B2 MgY in Pm-3m, cubic by DFT (PBEsol) → V/N 26.5 Å³ per atom [measured: volume = 27.37 Å³/atom (diffraction)]
PbCdBr2I2 in C2/m by PET-OMat-S+D3(BJ) (machine-learned potential) → V/N 35.5 Å³ per atom
BaSrHgSb2 in Cmc21, orthorhombic by MS-B86bl → V/N 36.1 Å³ per atom
TaNi6In in P4/mmm by rev-vdW-DF2 → V/N 12.4 Å³ per atom
SrHg2Si2 in I4/mmm, tetragonal by DFT (PBEsol) → V/N 22.7 Å³ per atom
Al2B4AsP3Sb2 in Cm by DFT (r2SCAN) → V/N 17.2 Å³ per atom
33R-SiC, -1% isotropic strain within the (11-20) plane by DFT (PBEsol) → V/N 10.2 Å³ per atom [measured: unstrained SiC (P3m1): volume = 10.35 Å³/atom (diffraction)]
ordered Ti2Si0.5Sn0.5 in C2/m, monoclinic by HSE12s → V/N 16.6 Å³ per atom